Simulation summary

| Crystal | Symmetry | System | Functional | Remark | Result | measured |
|---|---|---|---|---|---|---|
| Fe3O4 | Cc | - | r2SCAN+U | - | shear elastic modulus 66 GPa; Young's modulus 176 GPa | Fe3O4 (Fd-3m): shear modulus 55.5 GPa (ultrasonic interferometry in a multi-anvil press); Fe3O4 (cubic, Fd-3m): Young's modulus 230 GPa (polycrystal, 293 K, isotropic average from single-crystal data) |
| LiAlTe2 | I-42d | - | r2SCAN+rVV10 | - | crystal density 4.05 g cm⁻³; energy relative to competing phases -56 meV atom⁻¹; energy of cohesion 3.42 eV/atom | - |
| NaLiC2O4·8H2O | P-1 | - | r2SCAN+rVV10 | - | bulk modulus 21 GPa | - |
| La2Be2GeSi(0001) surface | P6_3mc | - | DFT (PBEsol) | - | specific surface energy 1.51 J m⁻² | - |
| Li2SrCr2Se5 | P2_1/m | - | DFT (r2SCAN) | the magnetic order is undecided | maximum magnetic moment on an individual atom 2.97 Bohr magnetons; magnetic polarization J 0.33 T; ferromagnetic stabilization energy relative to the lowest competing magnetic order 0.0 meV per magnetic atom | - |
| Ni3IrO5 | C2/c | - | r2SCAN+U | - | V/N 10.2 Å³/atom | - |
| RhVOF4 | P1 | - | r2SCAN+U | the magnetic order is undecided | net magnetization 0.29 μ_B/atom | - |
| Mg3VO4 | R-3m | - | DFT (r2SCAN) | - | net magnetization 0.00 μ_B/atom | - |
| Ag3RhHfO5 | Cc | - | DFT (r2SCAN) | - | net magnetization 0.00 μ_B/atom | - |
| MgAl2O4 spinel(100) surface | - | - | DFT (r2SCAN) | - | IP 6.52 eV | - |
| Sr3ScInSb4 | C2 | - | DFT (r2SCAN) | - | ΔH_f -1.03 eV/atom | - |
| GeS2 | P-42c | - | hybrid DFT (HSE06) | - | ΔH_f -0.38 eV/atom | GeS2 (phase not stated): formation enthalpy -125.4 kJ/mol (298 K) |
| Na2MnO4 | Cmcm | double counting: following, bands: pbesol, kelvin: 600 | PBEsol+DMFT at 600 K | - | magnetic-ion share of the DMFT DOS at the gap edge where that share is smaller (0 if gapless or if a wide band sets the gap) 0.00 % | - |
| Ag2ZnSnS4 | I-42m | - | DFT (r2SCAN) | - | net magnetization 0.00 μ_B/atom | - |
| CoMnFeCrN4 | I-4 | - | DFT (r2SCAN) | - | net magnetization 0.25 μ_B/atom | - |
| WRh3As5 | C2/m | - | r2SCAN+rVV10 | - | crystal density 9.38 g cm⁻³; energy relative to competing phases 164 meV atom⁻¹; energy of cohesion 4.92 eV/atom; total density of states (TDOS) at E_F 0.36 per eV per atom | - |
| In2SbSe5 | P2/c | - | r2SCAN+rVV10 | - | V/N 27.7 Å³/atom | - |
| V3Rh2(103) surface | I4/mmm | - | DFT (r2SCAN) | - | specific surface energy 2.38 J m⁻² | - |
| FeNi2 | Cmmm | (511) surface | DFT (r2SCAN) | - | E_vac − E_F 4.64 eV | - |
| Fe2MoO4 | C2/m | - | the RPA on a reaction (on r2SCAN's orbitals) | - | average potential for lithium uptake down to 1.5 V in the random phase approximation 2.08 V | - |
| rock-salt ZnO | - | - | hybrid DFT (HSE06) | - | computed minimum direct band gap 3.94 eV | ZnO (P63mc): band gap 3.4 eV |
| BaBiSnF7 | P2_12_12_1 | - | DFT (r2SCAN) | - | V/N 16.6 Å³/atom | - |
| AlB | R-3m | - | DFT (r2SCAN) | - | ΔH_f 0.22 eV/atom | - |
| GaGeBi2 | R3m | - | r2SCAN+rVV10 | - | V/N 30.6 Å³/atom | - |